Co₂TiSi [Fm3̄m]; B3LYP; net spin moment: 0.5 μB/atom; vs measured: saturation moment per atom = 0.4725 μB (polycrystal, 2 K, SQUID-VSM saturation magnetization)
double perovskite Ba₂CoWO₆; HSEsol; ε(0): 22; vs measured: Ba(Co0.5W0.5)O3 (alloy, Fm-3m): static permittivity = 19 (ceramic, at microwave frequency)
cubic perovskite cesium calcium chloride [Pm3̄m]; revPBE; V/N: 35 Å³ per atom
Mn2ZnAs2 [P-3m1]; optB88-vdW; unit cell dimension a: 3.945 Å; lattice constant c: 6.679 Å; vs measured: a = 4.099, c = 6.572 Å (diffraction)
ScSI [Pmmn], lattice parameters and atomic positions from r2SCAN+rVV10; QSGW with the vertex; calculated Eg (direct): 3.33 eV
rocksalt potassium fluoride; PET-MAD, harmonic, on a structure that the potential relaxed and DFT didn't (remark: without LO-TO splitting); top zone-centre optical mode: 204 cm^-1; vs measured: highest zone-centre phonon = 185.8 cm⁻¹
stibnite-type bismuth sulfide; r2SCAN+D4; top Γ-point phonon frequency ν_max with the long-range dipole-dipole (LO-TO) correction: 306 cm^-1
chromium aluminum carbide MAX phase [P6₃/mmc]; OFR2; V/N: 11 Å³ per atom
perovskite potassium magnesium fluoride; HSEsol; ε(0): 7; vs measured: static permittivity = 5.98
D022 TiAl3 [I4/mmm]; vdW-DF2; ΔHf: -0.4 eV per atom; vs measured: formation enthalpy = -0.3773 eV/atom (300 K)
spinel cadmium chromium selenide [Fd3̄m]; RPBE; net spin moment: 0.9 μB/atom; vs measured: saturation moment per atom = 0.8443 μB (single crystal, 4.5 K, dc saturation magnetization at 60 kOe)
zircon-type lutetium orthovanadate [I4₁/amd]; r²SCAN; ΔHf: -3.2 eV per atom